Task: estimate the PBE+D3 result for hexagonal CaCdPb (space group #189).
Answer: theoretical electronic band gap 0.00 eV

Q: What does vdW-DF-C09 give for CdCl2-type cobalt chloride (space group #166) (-0.8% [11-20] uniaxial strain)?
A: The theoretical electronic band gap is 0.00 eV.
Experimentally, unstrained CoCl2 (R-3m) has an optical gap of 3.35 eV (single crystal, charge-transfer absorption edge).

Task: estimate the PBEsol0 result for YLuAl2O6 (space group I-42m).
Answer: theoretical electronic band gap 6.12 eV

Task: estimate the GW (G₀W₀@PBE) result for tetragonal silicon disulfide (under biaxial strain of +1.6% in the (001) plane, other dimensions fixed).
Answer: theoretical electronic band gap 4.77 eV

Task: estimate the TPSS result for rhombohedral Li2TaNbO6 (space group #148).
Answer: theoretical electronic band gap 2.97 eV

Task: estimate the GW (G₀W₀@PBE) result for Al2PAs (space group P3m1) (+1% biaxial strain in the (0001) plane).
Answer: theoretical electronic band gap 2.34 eV

Task: estimate the HSE06@PBE result for tetragonal Sr2HfSnO6 (space group #123) (initial symmetry P4/mmm).
Answer: theoretical electronic band gap 4.47 eV

Task: estimate the HSE06 result for a sheet of WMoS2Se2 (under an in-plane biaxial strain of +1.6%).
Answer: theoretical electronic band gap 2.06 eV

Task: estimate the rVV10 result for trigonal VHfTaC3 (space group #164) (+1.6% uniaxial deformation along [0001], cell otherwise fixed).
Answer: theoretical electronic band gap 0.00 eV

Task: estimate the PBE result for Pt4GeSi3 (space group Pm) (+0.5% biaxial strain in the (001) plane).
Answer: theoretical electronic band gap 0.00 eV

Task: estimate the HSE06@PBE result for tetragonal Al3InN4 (space group #139) (-1.2% [001] uniaxial strain).
Answer: theoretical electronic band gap 3.60 eV

Task: estimate the PBE result for cubic Mg3CdO4 (space group #221).
Answer: theoretical electronic band gap 1.15 eV